## In2 La6 N1 (space group Fm-3m), O dopant on a N site (O_N), 1 in 4
HSE06 results
electronic DOS in a window of about ±0.4 eV centered on the Fermi energy: 0.666 states/eV per atom

## C6 Ta3 W1 Zr2 (space group P-3m1), neutral Zr vacancy (V_Zr), 36-atom cell, from the pure elements
PBEsol results
formation energy E_f: 6.4 eV

## Ba8 Ga2 Zn1 (space group C2/m)
PET-OMat-S (machine-learned potential) results
cell volume per atom: 45 Å3/atom

## As1 In1 Te1 Zn1 (space group R3m), Br dopant on a Te site (Br_Te), 1 in 7
r2SCAN results
lattice parameter a: 4.327 angstrom
c: 21.39 angstrom
average distance from the dopant site to its 4 nearest neighbors: 2.854 angstrom
atomic volume change ΔΩ/Ω0: 1.173 %

## Hg2SeTe (space group P-4m2), (100) surface, 15.7 Å film
r2SCAN results
E_surf: 0.2 J m⁻²

## Al2 Cs2 P2 S1(010) surface (space group C2/m), 9.9 Å film
PET-OMAD-S (machine-learned potential) results
E_surf: 0.5 J m⁻²

## Ca6 O8 Sn1 (space group Fm-3m), H dopant on an O site (H_O) (6-fold site), 1 in 16
PBEsol results
remark: doubtful
total spin magnetic moment of the cell: 0.139 μ_B
highest spin moment of any atom: 0.007 μ_B

## Ga1 Pd6 Zr1 (space group P4/mmm), neutral Pd vacancy (V_Pd) (next to 8 Pd and 4 Zr), 32-atom cell
r2SCAN results
average displacement of first-nearest-neighbor atoms away from the defect site: -0.040 angstrom
displacement d_max of the most displaced host atom: 0.046 angstrom

## Pd3NiGe4 (space group Pm), neutral Pd-on-Ni antisite, 32-atom cell
LDA results
electronic DOS in a window of about ±0.4 eV centered on the Fermi energy: 0.299 states/eV per atom

## Cl6 K1 Mg1 Sb1 (space group P312)
HSE06 results
conduction-band effective mass: 1.26 mₑ

## Al4 Ga2 P3 Sb3 (space group P-4m2), neutral Al vacancy (V_Al) (site 1 of 2), 24-atom cell
r2SCAN results
average displacement of first-nearest-neighbor atoms away from the defect site: -0.220 angstrom
displacement d_max of the most displaced host atom: 0.392 angstrom

## TaRu3Ge2 (space group P4/mmm), (110) surface, 8.5 Å film
r2SCAN results
computed electronic band gap: 0.0 eV

## Nb1 Si2 Ta2 Zr1 (space group P4mm)
PBEsol results
cell volume per atom: 17 Å3/atom

## Al2 Co3 Ni1 Pt4 (space group Amm2)
r2SCAN+rVV10 results
formation enthalpy: -0.5 eV/atom

## Ag7 Au3(001) surface (space group C2/m), 14.3 Å film
EAM (force field) results
E_surf: 1.2 J m⁻²

## Ba1 Ge1 Ir1(100) surface (space group P4/nmm), 8.4 Å film
LDA results
electron work function: 2.2 eV

## Hf3 Te2 (space group I4/mmm)
LDA results
electronic DOS in a window of about ±0.4 eV centered on the Fermi energy: 0.630 states/eV per atom

## In4 N2 P1 Sb1 (space group Amm2), Te dopant on a Sb site (Te_Sb), 1 in 4
PBEsol results
substitution energy: -0.4 eV

## Cr1 Mo2 W1 (space group F-43m)
MACE-MPA-0 (machine-learned potential) results
remark: without LO-TO splitting
ω_max(Γ): 244 1/cm

## In4 Pd1 Sr1(100) surface (space group P21/m), 13.2 Å film
HSE06 results
remark: doubtful: it includes the strain energy of another functional's geometry
E_surf: 0.8 J m⁻²

## MgMoO4 (space group C2/c), F substituting for O (2-fold site), 1 in 24
HSE06+D3(BJ) results
remark: doubtful
computed largest gap near EF: 2.258 eV
experiment: undoped MgMoO4 (C2/m): band gap = 4.97 eV (single crystal, optical absorption edge)

## Ag1 B1 Hg2 Se4 (space group I-4)
SCAN0 results
computed largest gap near EF: 1.337 eV
computed E_gap (HOMO-LUMO): 1.337 eV

## Al1 As5 Ga2 In2(100) surface (space group I-4m2), 4.1 Å film
r2SCAN results
EA: 3.7 eV

## molybdenum diarsenide(010) surface (space group C2/m), 6.6 Å film
GAM results
remark: doubtful: it includes the strain energy of another functional's geometry
E_surf: 1.1 J m⁻²